{"compound": "trigonal ZnCdS2", "space_group": "P3m1, no. 156", "system": "under biaxial strain of +1% in the (10-10) plane", "method": "vdW-DF-C09", "volume per atom [Å³/atom]": 22.5}
{"compound": "trigonal Zr2HfCN2", "space_group": "P3m1, no. 156", "method": "PET-OMAD-S (machine-learned potential)", "volume per atom [Å³/atom]": 12.0}
{"compound": "monoclinic Mo2W2BP", "space_group": "P2_1, no. 4", "system": "under uniaxial strain of +1.5% in the [100] direction", "method": "PET-MAD-S 1.6 (machine-learned potential)", "volume per atom [Å³/atom]": 14.1}
{"compound": "GaAlN2", "space_group": "P3m1", "system": "P3m1 order with 33% unlike pairs", "method": "PET-OMAD-S+D3(BJ) (machine-learned potential)", "volume per atom [Å³/atom]": 10.7}
{"compound": "monoclinic Ti6CN5", "space_group": "P2/m, no. 10", "system": "under uniaxial strain of -1.5% in the [010] direction", "method": "r²SCAN", "volume per atom [Å³/atom]": 9.6}
{"compound": "monoclinic Ni3PdSi4", "space_group": "Pm, no. 6", "system": "under uniaxial strain of +1% in the [001] direction", "method": "PBEsol", "volume per atom [Å³/atom]": 12.6}
{"compound": "tetragonal perovskite HfSrO3", "method": "PBEsol", "volume per atom [Å³/atom]": 13.5}
{"compound": "cubic InSc3N4", "space_group": "Pm-3m, no. 221", "method": "PBEsol", "volume per atom [Å³/atom]": 11.5}
{"compound": "trigonal InLiTe2", "space_group": "P3m1, no. 156", "system": "under biaxial strain of +0.75% in the (0001) plane", "method": "PW91", "volume per atom [Å³/atom]": 34.3}
{"compound": "rhombohedral BiNbLi2O6", "space_group": "R3, no. 146", "method": "LDA", "volume per atom [Å³/atom]": 11.3}
{"compound": "tetragonal Ge2STe", "space_group": "P4/mmm, no. 123", "method": "r²SCAN", "volume per atom [Å³/atom]": 23.5}
{"compound": "HfTi3O8", "space_group": "Fmm2", "system": "at 3 GPa", "method": "PBE", "volume per atom [Å³/atom]": 25.7}
{"compound": "MoWS4", "space_group": "P-6m2", "system": "-2% biaxial strain in the (0001) plane", "method": "optB88-vdW", "volume per atom [Å³/atom]": 17.9}
{"compound": "cubic WMoNa4O8", "space_group": "F-43m, no. 216", "system": "under uniaxial strain of +2.4% in the [110] direction", "method": "MACE-MPA-0 (machine-learned potential)", "volume per atom [Å³/atom]": 14.3}
{"compound": "orthorhombic Ti2ZrSi2Ge", "space_group": "Cmmm, no. 65", "system": "under uniaxial strain of -0.75% in the [100] direction", "method": "PET-OMat-S (machine-learned potential)", "volume per atom [Å³/atom]": 16.4}
{"compound": "half-Heusler BiNiMg", "method": "optB86b-vdW", "volume per atom [Å³/atom]": 20.1}
{"compound": "CaCu5-type Cu5Y", "system": "under biaxial strain of -0.5% in the (0001) plane", "method": "PBEsol", "volume per atom [Å³/atom]": 14.3, "experimental value": "unstrained Cu5Y (P6/mmm): volume 14.81 Å³/atom (diffraction)"}
{"compound": "trigonal Hg2Cd4SeTe5", "space_group": "P3m1, no. 156", "system": "under biaxial strain of -1.2% in the (0001) plane", "method": "Stillinger-Weber (force field)", "volume per atom [Å³/atom]": 32.3}
{"compound": "rhombohedral SnCuNi2", "space_group": "R3m, no. 160", "system": "under biaxial strain of -1% in the (0001) plane", "method": "PBEsol", "volume per atom [Å³/atom]": 12.7, "experimental value": "unstrained SnCuNi2 (Fm-3m): volume 13.05 Å³/atom (diffraction)"}
{"compound": "tetragonal RuPd", "space_group": "P4/mmm, no. 123", "method": "PBE", "volume per atom [Å³/atom]": 14.5}
{"compound": "δ′-NbN", "system": "under an applied pressure of 15 GPa", "method": "PBE", "volume per atom [Å³/atom]": 10.3, "experimental value": "NbN (P63/mmc) at ambient pressure: volume 10.55 Å³/atom (diffraction)"}
{"compound": "Ag2Cu3Al3", "space_group": "C2/m", "system": "at 4 GPa", "method": "PBEsol", "volume per atom [Å³/atom]": 13.7}
{"compound": "MgZnSSe", "space_group": "P3m1", "method": "SevenNet-l3i5 (machine-learned potential)", "volume per atom [Å³/atom]": 23.5}
{"compound": "rhombohedral Al5PAs4", "space_group": "R3m, no. 160", "method": "PBEsol+D3(BJ)", "volume per atom [Å³/atom]": 22.2}